With vdW-DF-cx, we obtain for HoVO4 [I41/amd] an aggregate shear modulus of 53.0 GPa, an isotropic Young's modulus of 141 GPa, an isotropic transverse contraction ratio of 0.335, a C11 of 263 GPa, a C12 of 52.5 GPa and a C13 of 88.0 GPa. When it is measured, the C11 is 246.4 GPa.

Calculations on zinc-blende CdTe [F-43m] with r2SCAN+D4 yield an aggregate shear modulus of 14.0 GPa, an isotropic Young's modulus of 37.7 GPa, an isotropic transverse contraction ratio of 0.349, a C11 of 52.6 GPa, a C12 of 36.1 GPa and a C13 of 36.1 GPa. When it is measured, the shear modulus is 14.2 GPa, the Young's modulus is 36.52 GPa (cubic), the Poisson's ratio is 0.41 (zincblende), the C11 is 53.5 GPa (cubic) and the C12 is 36.8 GPa (298 K).

Calculations on zinc-blende aluminum phosphide [F-43m] with HSEsol yield an aggregate shear modulus of 50.4 GPa, an isotropic Young's modulus of 128 GPa, an isotropic transverse contraction ratio of 0.270, a C11 of 139 GPa, a C12 of 70.2 GPa and a C13 of 70.2 GPa.

Calculations on cubic NbRh3 [Pm-3m] with PBE+D3 yield an aggregate shear modulus of 164 GPa, an isotropic Young's modulus of 411 GPa, an isotropic transverse contraction ratio of 0.251, a C11 of 436 GPa, a C12 of 194 GPa and a C13 of 194 GPa.